Computed values

At the r2SCAN+D3(BJ) level, a Cl-for-Br substitution (2-fold site) in Mo$_{2}$SBr$_{2}$ in Cmcm, orthorhombic (1-in-12 replacement) shows an a of 17.32 Å, a cell length b of 6.616 Å, a cell length c of 11.95 Å, an average bond length at the dopant site (2 nearest neighbors) of 2.531 Å and a relative change in mean atomic volume of -0.649 %.
At the LDA level, the (11-20) surface of HfC in P63mc (3.8 Å film) shows a work function of 3.59 eV. Measurements on HfC (Fm-3m) find a work function of 4.63 eV.
According to GGA-PBEsol, the neutral P vacancy (site 2 of 5) in Al$_{6}$P$_{5}$As in P3m1, trigonal (36-atom supercell) has an average outward breathing displacement of the defect's nearest neighbours of -0.247 Å and a largest host-atom relaxation distance of 0.532 Å.
At the GGA-PBE level, a Sb-for-Ge substitution (6-fold site) in PtNi$_{3}$Ge$_{2}$Si$_{2}$ in Amm2, orthorhombic (12.5% Sb substitution) shows an a of 3.433 Å, a cell length b of 6.454 Å, a cell length c of 9.847 Å, an average bond length at the dopant site (6 nearest neighbors) of 2.546 Å and a relative change in mean atomic volume of 1.959 %.
At the revPBE level, the (1 1 0) face of MoGeSi in I4mm, tetragonal (film thickness 11.5 Å) (remark: doubtful: it includes the strain energy of another functional's geometry) shows a surface formation energy of 1.81 J/m2.
According to GGA-PBE, ordered NiGe$_{0.5}$Si$_{0.5}$ in P2$_{1}$/m, monoclinic has a volume of 13.0 Å³/atom.
According to LDA, the (11$\bar{2}$0) face of NiAs-type CrTe (film thickness 8.1 Å) has an electronic density of states near the Fermi level (within about 0.4 eV) of 0.788 states/eV per atom, a near-E$_{F}$ spin polarization of 24.86 % and a maximum local spin moment of 3.325 μ_B.
At the r²SCAN level, the (001) surface of PdSbTe in P213 (13.3 Å film) shows a work function of 4.70 eV.
At the vdW-DF level, a sheet of MnZnCl$_{4}$ (manganese zinc chloride) in C2/m, monoclinic (N = 2 layers) shows an EA of 4.44 eV.
According to GGA-PBEsol, ordered InP$_{0.5}$Sb$_{0.5}$ in P3m1, trigonal has an a of 4.355 Å, a cell length c of 7.199 Å, a mass per unit volume of 5.369 g/cc, an average distance from each atom to its closest neighbor of 2.615 Å and a shortest interatomic distance of 2.548 Å.
According to PBE0@PBE, the (1 1 0) face of chalcopyrite MgSiN$_{2}$ (film thickness 8.1 Å) has an E$_{vac}$ − E$_{VBM}$ of 6.62 eV.
According to PET-MAD-S 1.6 (machine-learned potential), ordered Ta$_{0.5}$Nb$_{0.5}$As$_{0.5}$P$_{0.5}$ in Imm2, orthorhombic has a Hill shear modulus of 97.04 GPa and a VRH Young's modulus of 242.9 GPa.
At the HSE06 level, a sheet of CuI (copper iodide) in P3m1, trigonal (N = 2 layers) shows an EA of 2.49 eV. As measured, CuI (F-43m) has an electron affinity of 3 eV.
According to HSE06@PBE, the (1 0 0) face of ordered Ge$_{0.5}$Si$_{0.5}$O$_{2}$ in P$\bar{4}$2$_{1}$m, tetragonal (film thickness 8.6 Å) has an EA of 4.94 eV.
At the PBE+D3(BJ) level, a sheet of ZrSSe in R3m, rhombohedral (N = 2 layers) (remark: doubtful) shows an EA of 5.59 eV.
At the GGA-PBEsol level, the neutral Al vacancy (next to 11 Al and 1 Ga) in ordered Ga$_{0.125}$Al$_{0.875}$ in Cmmm, orthorhombic (32-site supercell, μ_Ga at the Ga-rich limit) shows a ΔE$_{f}$ of 0.76 eV.
According to HSE06@PBE, a sheet of 1T-HfSe2 in P-3m1 (3 layers) has a calculated VBM–CBM gap of 1.14 eV. Experiment gives bulk HfSe2 (1T octahedral layered, P-3m1) a band gap of 1.13 eV.
According to GGA-PBEsol, a P-for-S substitution (site 4 of 4) in Cu$_{6}$Hg$_{3}$As$_{4}$S$_{12}$ in R3, rhombohedral (1-in-12 replacement) has an a of 13.62 Å, a cell length c of 9.245 Å, an average bond length at the dopant site (4 nearest neighbors) of 2.297 Å and a relative change in mean atomic volume of 0.175 %.
According to HSE06, a sheet of Hf$_{4}$PtS$_{8}$TeSe has an E$_{vac}$ − E$_{VBM}$ of 5.48 eV.
According to PBE+D2, a sheet of C in R$\bar{3}$m, rhombohedral (N = 3 layers) has a cleavage energy E$_{cl}$ of 0.37 J/m2.
At the LAK level, a Zn-for-In substitution (site 1 of 4) in Au$_{2}$In$_{2}$SnSb (gold indium tin antimonide) in Pmm2, orthorhombic (1-in-8 replacement) (remark: doubtful: it includes the strain energy of another functional's geometry) shows a substitutional energy of 0.07 eV.
At the optB88-vdW level, ZrTaSi$_{2}$ (zirconium tantalum silicide) in R$\bar{3}$m, rhombohedral shows an electronic density of states near the Fermi level (within about 0.4 eV) of 0.516 states/eV per atom.
According to vdW-DF-cx, Sc$_{2}$Te$_{3}$ (scandium telluride) in R$\bar{3}$m, rhombohedral (remark: doubtful: the gap is so narrow that the bands may be inverted) has a direction-averaged hole mass m$_{h}$ (harmonic mean) of 0.213 m_0.
At the r²SCAN level, a Zn-for-Al substitution in AlBN$_{2}$ in R3m, rhombohedral (1-in-7 replacement) shows an a of 2.844 Å, a cell length c of 14.14 Å, an average bond length at the dopant site (4 nearest neighbors) of 1.916 Å and a relative change in mean atomic volume of 0.626 %.
At the r2SCAN+D3(BJ)-ATM level, the (11$\bar{2}$0) face of ilmenite-type MgSnO$_{3}$ (film thickness 5.3 Å) shows a surface formation energy of 1.69 J/m2.
At the r²SCAN level, the (100) surface of TaVO5 in Pmn21 (3.8 Å film) shows an E$_{vac}$ − E$_{VBM}$ of 7.23 eV.
According to GGA-PBEsol, InGa$_{2}$As$_{2}$Sb in P3m1, trigonal has a heat of formation of -0.19 eV per atom.
At the GGA-PBEsol level, ordered Na$_{0.5}$Li$_{0.5}$CaHSiO$_{4}$ in P1, triclinic shows a volume of 11.2 Å³/atom.
At the GGA-PBEsol level, the (100) surface of WMoN2 in Imm2 (4.3 Å film) shows a surface formation energy of 2.33 J/m2.
At the PBE+D3(BJ) level, a sheet of beta-InSe in P6$_{3}$/mmc, hexagonal (1 ML) shows an average distance from each atom to its closest neighbor of 2.664 Å, a z$_{max}$ − z$_{min}$ of the atomic positions of 5.387 Å and an a of 4.034 Å.
At the r²SCAN level, Li substituting for Cu in SrCu2As2 in I4/mmm (1 in 10) shows an a of 4.211 Å, a cell length c of 10.76 Å, an average bond length at the dopant site (4 nearest neighbors) of 2.533 Å and a relative change in mean atomic volume of 0.406 %.
According to rev-vdW-DF2, neutral antisite Sb on the Bi sublattice (site 3 of 3) in GeBi$_{3}$SbTe$_{7}$ in P3m1, trigonal (36-atom supercell, referenced to the pure elements) has a ΔE$_{f}$ of 0.24 eV.